Calculated properties

## intermetallic CoFe, film with its surfaces parallel to the (110) planes, approx. thickness 10 Å, Pt instead of the outermost Fe
DFT (PBEsol) results
electron work function: 5.48 eV

## orthorhombic IrSi(100), 11.1 Å thick film
r2SCAN meta-GGA results
electron work function: 5.02 eV
expt.: IrSi (Pnma): work function = 5.08 eV (photoemission in UHV)

## Ni2Ga3 (P-3m1), (0001) surface, 4.9 Å film
DFT (PBE) results
electron work function: 4.59 eV

## MnP-type NiGe(100), 10.6 Å thick film
WC results
electron work function: 4.69 eV

## tantalum selenide (TaSe2) (P63/mmc), ultrathin sheet, thickness of 2 layers
optB88-vdW results
electron work function: 5.65 eV
expt.: TaSe2 (P63/mmc): work function = 5.5 eV (film, 4 layers, in-situ ultraviolet photoemission)

## cadmium oxide (CdO), film with its surfaces parallel to the (10-10) planes, approx. thickness 12 Å, Cu instead of the outermost Cd
DFT-LDA results
electron work function: 5.97 eV

## TaTiSi2, (100) film, about 7 Å thick (on the ordered crystal's own axes), with V for the outermost Ti
DFT (PBE) results
electron work function: 4.21 eV

## rock-salt HfN(001), 4.5 Å thick film
PW91 results
electron work function: 2.84 eV
expt.: HfN (Fm-3m): work function = 3.7 eV

## Ti4Al2CN(10-10) (P-3m1), 10.4 Å thick film
DFT (PBE) results
electron work function: 3.47 eV

## Ge3Si3P4As2, arsenic-site sulfur (S_As) (next to 2 Ge and 1 Si) in a sheet, S doping level: 16.7%
DFT (PBEsol) results
remark: doubtful
electron work function: 3.95 eV

## Cu(111), 8.2 Å thick film
DFT-LDA results
electron work function: 5.16 eV
expt.: work function = 4.94 eV (fcc, (111) face, photoemission spectral width with He I)

## IrPtGeSi(010) (P21/m), 7.2 Å thick film
DFT-LDA results
electron work function: 5.05 eV